Calculations on Ge2Ga2Te5 [P-3m1] with RPBE (remark: doubtful: it includes the strain energy of another functional's geometry) yield a formation energy of -0.1 eV per atom.

Calculations on LiMg6CrO8 [P4/mmm] with GGA-PBE yield a formation energy of -2.5 eV per atom.

With GGA-PBEsol, we obtain for CuSe [Fm-3m, no. 225] a formation energy of -0.1 eV per atom. Experimentally, CuSe (P63/mmc) has a formation enthalpy of -39.6 kJ/mol (at 298 K, by calorimetry).

With r²SCAN, we obtain for PtCu2Al3 [Fmm2] a formation energy of -0.3 eV per atom.

With optB88-vdW, we obtain for Ge3S4Se2 [P-3m1, no. 164] a formation energy of -0.2 eV per atom.

Calculations on RuOS [Cmmm, no. 65] with GGA-PBEsol yield a formation energy of -0.7 eV per atom.

Calculations on NbW4C5 [I4/mmm, no. 139] with r²SCAN (remark: doubtful: it includes the strain energy of another functional's geometry) yield a formation energy of 0.1 eV per atom.

With SCAN, we obtain for AlP [P-6m2, no. 187] a formation energy of -0.2 eV per atom. As measured, AlP (F-43m) has a formation enthalpy of -39.8 kcal/mol (298 K).

Calculations on NbTaS8 [P422, no. 89] with PET-MAD-S 1.6 (machine-learned potential) yield a formation energy of -0.7 eV per atom.

With MACE-MPA-0 (machine-learned potential), we obtain for NiCo2B [Pnma] a formation energy of -0.2 eV per atom.

Calculations on MoNbSi4 [Cmmm, no. 65] with r²SCAN yield a formation energy of -0.4 eV per atom.

Calculations on WNiSi4 [F222, no. 22] with GGA-PBE (remark: doubtful: it includes the strain energy of another functional's geometry) yield a formation energy of 0.0 eV per atom.

Calculations on Ni4CaB [P6/mmm, no. 191] with GGA-PBE yield a formation energy of -0.3 eV per atom.

Calculations on SrCaHf2O6 [P4mm] with MACE-MPA-0+D3(BJ) (machine-learned potential) yield a formation energy of -3.6 eV per atom.

With PET-MAD-S 1.6+D3(BJ) (machine-learned potential), we obtain for wurtzite GaN [P63mc] a formation energy of -0.7 eV per atom. Experimentally, GaN (P63mc) has a formation enthalpy of -100 kJ/mol.

With DFT-LDA, we obtain for W3HfS8 [P-6m2] (remark: doubtful: it includes the strain energy of another functional's geometry) a formation energy of -1.1 eV per atom.

Calculations on Nb3TaN4 [P-6m2, no. 187] with GGA-PBE yield a formation energy of -1.1 eV per atom.

With MACE-MPA-0 (machine-learned potential), we obtain for PdCo2Si6 [Immm, no. 71] a formation energy of -0.4 eV per atom.

With PET-OMat-S (machine-learned potential), we obtain for Bi2Mg2Sr [P-3m1, no. 164] a formation energy of -0.6 eV per atom.

Calculations on MnCr2P3 [Pm, no. 6] with GGA-PBE yield a formation energy of -0.6 eV per atom.

With PET-OMAD-S (machine-learned potential), we obtain for SiSeI2 [C2/m, no. 12] (remark: doubtful: it includes the strain energy of another functional's geometry) a formation energy of -0.1 eV per atom.

With r²SCAN, we obtain for Pd3PtSi4 [P4mm, no. 99] a formation energy of -0.5 eV per atom.

Calculations on MoTaP2Cl2 [P-6m2, no. 187] with r2SCAN+rVV10 (remark: doubtful: it includes the strain energy of another functional's geometry) yield a formation energy of -0.5 eV per atom.

With DFT-LDA, we obtain for Sn2CSi5 [Cmm2] (remark: doubtful: it includes the strain energy of another functional's geometry) a formation energy of 0.3 eV per atom.